{"compound": "orthorhombic ScHf2N3", "space_group": "Immm, orthorhombic", "method": "r2SCAN", "λ_ep": 0.541, "mean free path of electrons at 300 K [nm]": 7.889}
{"compound": "tetragonal Co2Ni3Ag", "space_group": "P4/mmm, tetragonal", "system": "+1.5% biaxial strain in the (001) plane", "method": "rVV10", "magnetic moment [μ_B/atom]": 0.87}
{"compound": "monoclinic CaPd2Sn", "space_group": "C2/m, monoclinic", "method": "LDA", "mean density of states in a window of roughly ±0.4 eV centred on E_F [states/eV per atom]": 0.478}
{"compound": "AgAlO2", "space_group": "P63/mmc", "system": "-0.75% biaxial strain in the (11-20) plane", "method": "r2SCAN", "ε(0)": 10.0}
{"compound": "NbPt2", "space_group": "Immm", "method": "PET-OMAD-S (machine-learned potential)", "volume per atom [Å^3/atom]": 15.5, "measured": "volume = 15.60 Å³/atom (diffraction)"}
{"compound": "orthorhombic Ta2O5", "space_group": "Cmmm, orthorhombic", "system": "+1.5% shear strain between [001] and [100]", "method": "r2SCAN", "calculated direct gap E_g,dir [eV]": 3.294, "measured": "unstrained Ta2O5 (Amm2): band gap = 4.0 eV (powder, diffuse reflectance)"}
{"compound": "trigonal InAl2P3", "space_group": "P3m1, trigonal", "system": "+0.5% biaxial strain in the (0001) plane", "method": "r2SCAN", "lattice parameter along the a axis [angstrom]": 3.987, "lattice constant c [angstrom]": 9.716, "ρ_calc [g/cm3]": 3.249, "mean distance to the closest neighbouring atom [angstrom]": 2.394, "shortest Al–neighbor distance in the first coordination shell [angstrom]": 2.352, "longest Al bond length in the first coordination shell [angstrom]": 2.417}
{"compound": "tetragonal IrPd3Al4", "space_group": "P4/mmm, tetragonal", "method": "r2SCAN", "basal-plane resistivity due to electron-phonon scattering at 300 K [μΩ-cm]": 10.90, "ρ_c (phonon-limited, 300 K) [μΩ-cm]": 11.66, "λ_ep": 0.425, "mean free path of electrons at 300 K [nm]": 14.13}